PET-OMAD-S (machine-learned potential) gives rocksalt indium phosphide (space group No. 225) a Hill-averaged shear modulus GH of 37.85 GPa, a VRH Young's modulus of 98.12 GPa and a ΔE relative to the ZB phase of 182.9 meV/atom. When InP (F-43m) is measured, the shear modulus is 33 GPa and the Young's modulus is 89 GPa.
DFT (PBEsol) gives Cu6ZnGe (space group P-6m2) (+1% uniaxial strain along [0001]) an electronic density of states near the Fermi level (within about 0.2 eV) of 0.301 states/eV per atom, a strain energy per atom of 0.684 meV/atom and a uniaxial tensile stress (negative in compression) of 2.112 GPa.
DFT (PBE) predicts that cubic perovskite cesium lead chloride (under biaxial strain of -1.6% in the (001) plane) has a mass density of 4.057 g/cm^3, an average nearest-neighbor distance ⟨dNN⟩ of 3.063 Å, a shortest Cs–neighbor distance in the first coordination shell of 3.984 Å, a largest Cs–ligand distance in the first coordination shell of 4.028 Å and a relative change in the (001) interplanar spacing of 0.553 %. In experiments on unstrained CsPbCl3 (cubic perovskite, Pm-3m), the density is 4.168 g/cm³ (323 K, X-ray).
DFT (PBE) gives cubic In3 Li1 P4 Sr1 (space group No. 215) an electron band mass of 0.06 m₀.
DFT (PBE) gives orthorhombic PZT 50/50 (space group No. 38) a static εr of 132. As measured, PbZr0.5Ti0.5O3 (alloy, P4mm) has a static permittivity of 641 (298 K, capacitance bridge).
PBE+D3 gives wurtzite InAs (space group P63mc) a volume of 29 Å³ per atom. In the lab, InAs (F-43m) shows a volume of 27.79 Å³/atom (diffraction).
HSE06@PBE gives cubic Ag1 Cl6 Cs1 K1 Sb1 (space group No. 216) a computed minimum vertical band gap of 3.323 eV.
DFT (r2SCAN) predicts that trigonal C1 N1 Ru1 Ti1 (space group No. 156) has an electronic density of states near the Fermi level (within about 0.2 eV) of 0.547 states/eV per atom.
PBE+D3(BJ) gives rhombohedral Al2 Se1 Te1 (space group No. 160) an E_form of -0.4 eV/atom.
HSE06@PBE predicts that a two-dimensional (2D) nanosheet of zirconium nitride bromide has a computed minimum vertical band gap of 3.142 eV.
DFT (LDA) gives cubic Ga1 Pt1 Zn2 (space group No. 216) an E_form of -0.3 eV/atom.
DFT (PBEsol) gives tetragonal Co3 Mn2 Ni3 (space group No. 115) an electronic density of states near the Fermi level (within about 0.2 eV) of 1.391 states/eV per atom, a spin polarisation in the vicinity of the Fermi level of 29.78 % and a largest local spin magnetic moment μ_spin of 2.531 μB.